Computed values

Formula	Symmetry	System	measured	Theory	Remark	Result
tetra-auricupride (CuAu)	-	-	-	RPBE	-	electronic DOS in a window of about ±0.2 eV centered on the Fermi energy 0.265 states/eV per atom; mean magnitude of the group velocity on the Fermi surface 13.25 10⁵ m/s
ZrHf3N4	P-6m2	-	-	PET-OMAD-S (machine-learned potential)	without LO-TO splitting	highest Γ-point phonon frequency 633 1/cm
alpha-Sn	Fd-3m	-1.2% biaxial strain in the (111) plane	-	DFT-PBEsol	-	electronic DOS in a window of about ±0.2 eV centered on the Fermi energy 0.069 states/eV per atom; energy difference ΔE with respect to the unstrained lattice 2.508 meV/atom; ⟨σ_∥⟩ (tension positive) -1.014 GPa
gamma-lithium metaborate	-	(001) in-plane biaxial strain of -0.75%	unstrained LiBO2 (I-42d): a = 4.196, c = 6.511 Å (X-ray diffraction); unstrained LiBO2 (P21/c): density 2.18 g/cm³	DFT-PBEsol	-	unit cell dimension a 4.156 Å; lattice constant c 6.594 Å; mass density 2.901 g cm⁻³; average nearest-neighbour interatomic distance 1.598 Å; distance from oxygen to the closest atom in its first coordination shell 1.484 Å; longest O bond length in the first coordination shell 1.484 Å
Nb2CGa MAX phase	P6_3/mmc	-	density 7.73 g/cm³ (theoretical density from lattice parameters), a = 3.131 Å (Cr2AlC type)	DFT-PBEsol	-	mass density 7.832 g cm⁻³; average nearest-neighbour interatomic distance 2.329 Å; unit cell dimension a 3.119 Å; lattice constant c 13.46 Å; average Ga-site bond length (6 nearest neighbors) 2.810 Å
GaSb (gallium antimonide)	-	-	-	DFT-PBE	-	cell volume per atom 30.0 A^3/atom
hexagonal diamond silicon	-	(10-10) in-plane biaxial strain of +1.5%	unstrained Si (4-layer polytype, P63/mmc): band gap 1.2 eV (optical transmission)	WC	-	theoretical E_gap 0.19 eV
CuRhRuTa	P4mm	-	-	DFT-r2SCAN	-	product of resistivity and electron mean free path in the ab plane 13.32 10⁻¹⁶ Ω m²; ρ_0λ along c 22.61 10⁻¹⁶ Ω m²
L12 Ni3Ge	Pm-3m	at 12 GPa	-	DFT-PBEsol	doubtful	electron-phonon coupling strength λ 0.094; mean free path of electrons at 300 K 12.70 nm
Mg3SbAs	C2/m	-	-	PET-OMAD-S (machine-learned potential)	-	bulk modulus K 48 GPa
AlScN2	P3m1	(0001) in-plane biaxial strain of -1.5%	-	PET-OMat-S (machine-learned potential)	-	energy difference ΔE with respect to the unstrained lattice 4.085 meV/atom; ⟨σ_∥⟩ (tension positive) -3.494 GPa
SiGe	P-3m1	+3% biaxial strain in the (0001) plane	-	DFT-HSE06	-	theoretical direct band gap 0.236 eV